Calculated properties

| Crystal | Symmetry | Theory | Result | lab value |
|---|---|---|---|---|
| ordered Mg₀.₅Zn₀.₅Se | P4̄m2, No. 115 | HSE06@PBE | calculated band gap 2.82 eV | - |
| Pb6 Se5 Te1 | P6̄m2, No. 187 | revPBE | calculated smallest direct gap 0.893 eV | - |
| Al1 Bi1 La1 O6 Sc1 | Pm, No. 6 | PBEsol | hole mass (harmonic mean over directions) 2.351 m_e | - |
| aktashite (Cu₆Hg₃As₄S₁₂) | - | PET-MAD-S 1.6+D3(BJ) (machine-learned potential) | volume 20.0 Å³/atom | volume 20.43 Å³/atom (diffraction) |